When AuPd4 (R-3m) is calculated with RPA@r2SCAN, the total energy with respect to the I4/mmm structure is 21.08 meV atom⁻¹.
When Fe₁₀CoNi (P1̄) is calculated with PET-OMat-S (machine-learned potential), the mean atomic volume is 12 Å^3/atom.
We ran MACE-MPA-0 (machine-learned potential) on TaCo₂Cu (Fm3̄m) and found that its E_form is -0.1 eV/atom.
We ran r²SCAN on B₅NAs₂Sb₂ (R3m) and found that its mean atomic volume is 14 Å^3/atom.
Experimentally, unstrained NpS (NaCl type, Fm-3m) has an ordered moment of 0.9 μB (for Np). When rock-salt NpS (+2.4% equibiaxial strain in (001)) is calculated with GGA-PBEsol, the density of electronic states g(E) within roughly 0.2 eV on either side of the Fermi level is 3.160 states/eV per atom, the average electron speed at the Fermi level is 1.114 10⁵ m/s, the spin polarization ratio near the Fermi energy is 79.33 %, the maximum spin magnetic moment on a single atom is 3.687 Bohr magnetons and the mean in-plane stress σ_∥ (positive = tensile) is 6.533 GPa.
We ran r²SCAN on Sr₃Mg₃SeTeS₄ (C2) and found that its E_form is -1.8 eV/atom.
When Ca3Ag2Sn (P4/mmm) is calculated with HISS, the density of electronic states g(E) within roughly 0.2 eV on either side of the Fermi level is 0.387 states/eV per atom, the Young's modulus (Voigt–Reuss–Hill average) is 50.84 GPa, the elastic stiffness coefficient c13 is 29.25 GPa and the elastic stiffness coefficient c44 is 27.31 GPa.
When Li2Al2GeO6 (C2/m) is calculated with r²SCAN, the average electron effective mass is 0.55 m_0.
Experimentally, TiO2 (anatase, I41/amd) has a smallest direct gap of 3.98 eV (experiment quoted from earlier work). When TiO₂ (R3m) is calculated with HSE06+D3(BJ), the computed minimum direct energy gap is 2.726 eV.
When Na₂CdSTe (P3m1) is calculated with GGA-PBEsol, the E_form is -0.8 eV/atom.
We ran MS-PBEl on LuWN₃ (C2/m) (remark: doubtful: it includes the strain energy of another functional's geometry) and found that its E_form is -0.8 eV/atom.
When Sc₅YGaN₇ (R3m) is calculated with PET-OMat-S (machine-learned potential), the E_form is -1.6 eV/atom.
We ran BEEF-vdW on fcc Rn (initial structure: fcc) and found that its ν_H is 0.311.
We ran SevenNet-l3i5 (machine-learned potential) on Co6NiTa2Si2 (P3m1) and found that its lowest zone-center optical phonon frequency (negative if imaginary) is 59.43 1/cm.
We ran MS0 on GeSn₂S₄Se₂ (C2/m) and found that its computed minimum direct energy gap is 1.166 eV.
We ran r²SCAN on CsRb₄CuSb₂ (R3̄m) (under +0.75% shear between [0001] and [11̄00]) and found that its energy relative to the unstrained structure is 0.011 meV atom⁻¹ and its shearing stress (τ) is 0.013 GPa.
We ran GGA-PBEsol on MoCu₃ (Fm3̄m) (constrained to the TiCu₃ lattice) and found that its density of electronic states g(E) within roughly 0.2 eV on either side of the Fermi level is 0.776 states/eV per atom and its average electron speed at the Fermi level is 2.541 10⁵ m/s.
When Pd₄InSn₂Sb (Pmm2) is calculated with PBEsol+DMFT, the maximum long-time d-shell magnetic moment in the paramagnetic phase is 0.017 Bohr magnetons, the largest unscreened (instantaneous) d-shell local moment is 0.698 Bohr magnetons and the quasiparticle mass enhancement factor m*/m_b is 1.006.
We ran GGA-PBEsol on Fe₂Al₃Ga (Fd3̄m) (constrained to the Fe₂Al₃Si lattice) and found that its density of electronic states g(E) within roughly 0.4 eV on either side of the Fermi level is 0.648 states/eV per atom.
When Cr₂Ru₃Sn (P4/mmm) (constrained to the Cr₂Ru₃Al lattice) is calculated with optB88-vdW+SOC, the computed bandgap energy is 0.0 eV.
We ran GGA-PBEsol on stannite Cu₂CdGeSe₄ (I4̄2m) (-1.5% equibiaxial strain in (100)) and found that its mean atomic volume is 22 Å^3/atom.
In experiments on unstrained C14H14N4O6 (P-1), the volume is 9.08 Å³/atom (100 K, diffraction). When C₁₄H₁₄N₄O₆ (P1̄) (-2.4% strain applied along the [010] axis) is calculated with rVV10, the mean atomic volume is 9 Å^3/atom.
When ZrTaW₂C₄ (C2/m) is calculated with optB88-vdW, the density of electronic states g(E) within roughly 0.2 eV on either side of the Fermi level is 0.245 states/eV per atom.
In experiments on C28H12F4N4O2S2 (P-1) at ambient pressure, the volume is 11.58 Å³/atom (298 K, diffraction). When C₂₈H₁₂F₄N₄O₂S₂ (P1̄) (at p = 2 GPa) is calculated with rVV10 (remark: doubtful: the cell isn't fully relaxed), the mean atomic volume is 10 Å^3/atom.